Simulation summary

| formula | symmetry | system | functional | calculated minimum vertical band gap [eV] | observed |
|---|---|---|---|---|---|
| Mg2CdO3 | I4/mmm | - | PBE0@PBE | 4.809 | - |
| ZrSSe | P3m1, trigonal | two-dimensional (2D) nanosheet, 1 layer thick | HSE06@PBE | 2.313 | - |
| La2O2Te (lanthanum oxytelluride) | I4/mmm, tetragonal | (101) slab, 3.9 Å thick film | HSE06 | 2.602 | - |
| (11-20)-oriented Tl2ClBr surface | R-3m, rhombohedral | 9.1 Å thick film | r2SCAN | 3.341 | - |
| Ga4AlAs5 | I-4 | - | PBEsol | 0.326 | Al0.2Ga0.8As (alloy, F-43m): band gap = 1.7 eV (film, host layers of quantum well solar cell) |
| MgZnO2 | P3m1, trigonal | - | HSE03 | 3.083 | MgZnO2 (alloy, P63mc): band gap = 4.5 eV (film) |
| Li2HfO3 (lithium metahafnate) | C2/c, monoclinic | - | HSE06@PBE | 6.331 | - |
| (100)-oriented K2HgO2 surface | I4/mmm, tetragonal | 3.9 Å thick film | HSE06@PBE | 3.242 | - |
| AlBN2 | P3m1 | (11-20) surface, 7.1 Å film | PBE | 2.089 | - |
| (100)-oriented Cd2ZnS2Se surface | Imm2, orthorhombic | 6.1 Å thick film | HSE06 | 2.871 | - |
| Bi2S3 | R-3m | sheet, 1 layer | HSE06@PBE | 2.049 | Bi2S3 (Pnma): smallest direct gap = 1.7 eV (electrodeposited film) |
| ZnSiO3 (zinc metasilicate) | C2/m, monoclinic | (001) slab, 5.5 Å thick film | WC | 2.709 | - |
| (10-10)-oriented wurtzite aluminum monophosphide surface | - | 6.7 Å thick film | HSE06 | 2.903 | bulk AlP (F-43m): smallest direct gap = 3.62 eV |
| SnHfO3 | R-3, rhombohedral | two-dimensional (2D) nanosheet, layer count 2 | rev-vdW-DF2 | 3.408 | - |
| monoclinic InGaO3 | C2/m, monoclinic | - | HSE06 | 3.512 | band gap = 3.3 eV (β-Ga2O3 type, approximate) |
| Sc4Se3Te3 | P2/m | sheet, 2 layers | PBE+D3(BJ) | 0.472 | - |
| SnGeN2 | Ima2, orthorhombic | - | HSE06 | 2.214 | - |
| (100)-oriented AlB2N3 surface | I-4m2, tetragonal | 8.1 Å thick film | LAK | 1.809 | - |
| KF | Fm-3m | (001) surface, 10.8 Å film | PBE0@PBE | 7.771 | bulk KF (Fm-3m): band gap = 11.0 eV |
| hexagonal La2O3 | P-3m1 | - | r2SCAN | 4.359 | La2O3 (C-form, Ia-3): optical gap = 5.6 eV (film, onset of strong absorption, UV absorption edge) |
| AlH3 | R-3c | (11-20) surface, 9.0 Å film | PBE0@PBE | 4.078 | bulk AlH3 (R-3c): optical gap = 3.72 eV (powder, UV-vis diffuse reflectance absorption edge) |
| (110)-oriented thortveitite-type indium digermanate surface | C2/m, monoclinic | 5.3 Å thick film | HSE06 | 3.326 | bulk In2Ge2O7 (C2/m): band gap = 4.43 eV |
| In6Se5S | Cm, monoclinic | two-dimensional (2D) nanosheet, 1 layer thick | PBE0@PBE | 3.091 | - |
| (111)-oriented α-dilithium oxide surface | - | 21.4 Å thick film | PBE | 2.970 | - |
| CdBrI | P3m1 | sheet, 4 layers | HSE06@PBE | 2.481 | - |
| wurtzite CdS | P63mc | (11-20) surface, 4.2 Å film | HSE06@PBE | 3.230 | bulk CdS (greenockite, P63mc): band gap = 2.4 eV |
| diamond (carbon) | - | - | GLLB-SC | 7.012 | smallest direct gap = 7.3 eV (diamond, Γ25'v to Γ15c) |
| (010)-oriented Zn5S3SeTe surface | Imm2, orthorhombic | 5.9 Å thick film | HSEsol | 2.409 | - |
| In2SeS | R3m, rhombohedral | - | PBE+D3(BJ) | 0.498 | - |
| (100)-oriented Sn3Se2Te surface | Immm, orthorhombic | 4.4 Å thick film | HSE06 | 1.439 | - |
| (100)-oriented Pb5Se3Te2 surface | C2/m, monoclinic | 6.4 Å thick film | PBEsol | 0.790 | - |
| (010)-oriented AgTlSe surface | Pnma, orthorhombic | 7.0 Å thick film | HSE06@PBE | 1.729 | - |